According to PBE0@PBE, ordered GeS0.5Se0.5 [Pmn2_1] (+1.6% (010) biaxial strain) has a calculated band gap of 2.34 eV. Experimentally, unstrained GeS0.5Se0.5 (alloy, Pnma) has a band gap of 1.38 eV (polarised absorption and photoreflectance).

According to HSE06, indium scandium aluminum nitride (In3ScAl2N6) [P31m] (in the unit cell of Ga3ScAl2N6) has a calculated band gap of 3.10 eV.

According to HSE06, AlCl3 [R-3] has a calculated band gap of 6.65 eV.

At the GW (G₀W₀@LDA) level, zirconium oxide (ZrO2) [P4_2/nmc] (+0.5% [001] uniaxial strain) shows a calculated band gap of 5.77 eV. In the lab, unstrained ZrO2 (tetragonal, P42/nmc) shows a band gap of 5.8 eV.